First-principles data

We ran HSE12s on V4AlC2P (space group P-6m2, hexagonal) and found that its mean density of states in a window of roughly ±0.4 eV centred on EF is 0.308 states/eV per atom.
When Fe3Al (space group I4/mmm, tetragonal) is calculated with BEEF-vdW, the mean density of states in a window of roughly ±0.4 eV centred on EF is 0.936 states/eV per atom, the spin polarization P close to the Fermi level is -37.04 % and the highest spin magnetic moment among all atomic sites is 2.344 μB. Measurements on Fe3Al (Fm-3m) find an ordered moment of 2.18 μB (for Fe).
We ran DFT-r2SCAN on the Mg(La)[0] defect (site 2 of 4) in MgLa9Sn2 (space group P4/mmm, tetragonal) (24-atom supercell) and found that its mean density of states in a window of roughly ±0.4 eV centred on EF is 1.194 states/eV per atom.
We ran DFT-PBEsol on Sr4Pd6Cu2SnSb7 (space group Imm2) (far pair) and found that its mean density of states in a window of roughly ±0.4 eV centred on EF is 0.404 states/eV per atom.
When zinc-blende InBi is calculated with DFT-r2SCAN, the mean density of states in a window of roughly ±0.4 eV centred on EF is 0.087 states/eV per atom.
We ran DFT-HSE06 on the I(Te) defect in Y4GeBi2Te (space group P2/m, monoclinic) (1 in every 4 substituted) and found that its mean density of states in a window of roughly ±0.4 eV centred on EF is 0.164 states/eV per atom.
We ran SCAN+rVV10 on Bi4Se2S (space group C2/m, monoclinic) and found that its mean density of states in a window of roughly ±0.4 eV centred on EF is 0.145 states/eV per atom.
When Ag substituting for Ni (next to 2 Mn, 8 Ni and 2 Pt) in MnFePt2Ni12 (space group P4/mmm) (1 in 24) is calculated with DFT-r2SCAN, the mean density of states in a window of roughly ±0.4 eV centred on EF is 0.902 states/eV per atom, the spin polarization P close to the Fermi level is -64.64 %, the net spin magnetisation per cell is 32.22 μB and the highest spin magnetic moment among all atomic sites is 3.772 μB.
We ran DFT-PBEsol on the V(Sb)[0] defect in Zr5RuSb3 (space group P63/mcm, hexagonal) (36-atom supercell) and found that its mean density of states in a window of roughly ±0.4 eV centred on EF is 0.776 states/eV per atom.
When Si substituting for Pd in Pd (space group Fm-3m) (1 in 27) is calculated with HISS, the mean density of states in a window of roughly ±0.4 eV centred on EF is 1.050 states/eV per atom.
We ran DFT-r2SCAN on Sr2Ni4Ga3Sn (space group C222) and found that its mean density of states in a window of roughly ±0.4 eV centred on EF is 0.572 states/eV per atom.
When NbCr2W2 (space group Cm, monoclinic) is calculated with DFT-r2SCAN, the mean density of states in a window of roughly ±0.4 eV centred on EF is 0.524 states/eV per atom and the energy of mixing ΔE_mix (reference states: Cr3W2 and Nb3W2, both in space group C2/m) is 20.07 meV/atom.